{"formula": "pyrite-type PtN2", "case": "-1% biaxial strain parallel to (111)", "xc": "HSE06", "lattice parameter along the a axis [angstrom]": 4.765, "density [g/cm3]": 13.70, "nearest-neighbor distance averaged over all atoms [angstrom]": 1.626, "min. N–1NN distance [angstrom]": 1.412, "maximum first-shell bond length around nitrogen [angstrom]": 1.415, "strain perpendicular to the (111) plane [%]": 0.862, "measured": "unstrained PtN2 (Pa-3): a = 4.804 Å (synchrotron X-ray diffraction)"}
{"formula": "Ca3Ga2O6", "sg": "I4/mmm", "xc": "DD-PBE0", "calculated min. direct gap [eV]": 4.811}
{"formula": "ordered NiGe0.5Si0.5", "sg": "P21", "xc": "PBEsol", "mean density of states in a window of roughly ±0.2 eV centred on EF [states/eV per atom]": 0.379}
{"formula": "CO2-III", "sg": "Cmce", "case": "4 GPa", "xc": "mBJ", "electron effective mass m* [mₑ]": 1.54}
{"formula": "Pt5Rh2", "sg": "C2/m", "xc": "PET-OMAD-S (machine-learned potential)", "remark": "without LO-TO splitting", "highest phonon wavenumber at q = 0 (without LO–TO splitting) [cm-1]": 203}
{"formula": "CsRbIrCl4Br2", "sg": "I-4m2", "xc": "PBEsol", "V/N [Å³/atom]": 29}
{"formula": "Ga7N5P2", "sg": "R3m", "xc": "PBEsol", "V/N [Å³/atom]": 14}
{"formula": "tetragonal perovskite SnSrO3", "xc": "HSE06", "lattice parameter along the a axis [angstrom]": 5.674, "lattice parameter c [angstrom]": 8.215, "density [g/cm3]": 6.387, "nearest-neighbor distance averaged over all atoms [angstrom]": 2.159, "min. O–1NN distance [angstrom]": 2.049, "maximum first-shell bond length around oxygen [angstrom]": 2.054, "measured": "SnSrO3 (perovskite, Pnma): density = 6.434 g/cm³ (from unit-cell volume)"}
{"formula": "C14H12F12I2N2", "sg": "P-1", "case": "6 GPa", "xc": "HSE06+D3(BJ)", "calculated min. direct gap [eV]": 5.101}
{"formula": "Mo2ZrO8", "sg": "P-3m1", "xc": "rev-vdW-DF2", "lattice parameter along the a axis [angstrom]": 5.924, "lattice parameter c [angstrom]": 5.874, "density [g/cm3]": 3.825, "nearest-neighbor distance averaged over all atoms [angstrom]": 1.794, "min. Mo–1NN distance [angstrom]": 1.714, "maximum first-shell bond length around molybdenum [angstrom]": 1.798, "measured": "Mo2ZrO8 (monoclinic, C2/c): density = 4.771 g/cm³ (powder, X-ray density, X-ray diffraction)"}
{"formula": "MoTiSe4", "sg": "Cmm2", "xc": "LDA", "calculated Eg [eV]": 0.0}
{"formula": "Pt5PdTe12", "sg": "C2/m", "xc": "r2SCAN+D3(BJ)", "Te-site bond length averaged over the 3 nearest neighbours [angstrom]": 2.691}
{"formula": "CH7N7O4", "sg": "Pc", "case": "+1.5% biaxial strain parallel to (001)", "xc": "HSE06+D3", "calculated min. direct gap [eV]": 4.008, "elastic strain energy [meV atom⁻¹]": -0.052, "average in-plane normal stress (+ tensile, − compressive) [GPa]": 0.172}
{"formula": "WHf6Si", "sg": "Pm-3", "xc": "HSEsol", "calculated Eg [eV]": 0.0}
{"formula": "V3B4", "sg": "Immm", "case": "6 GPa", "xc": "r2SCAN", "V/N [Å³/atom]": 8, "measured": "V3B4 (Immm) at ambient pressure: volume = 8.52 Å³/atom (diffraction)"}
{"formula": "NbS2", "sg": "P63/mmc", "case": "P63/mmc symmetry prior to optimization", "xc": "optPBE-vdW", "E_form [eV atom⁻¹]": -1.2, "measured": "NbS2 (phase not stated): formation enthalpy = -1.23 eV/atom (298.15 K)"}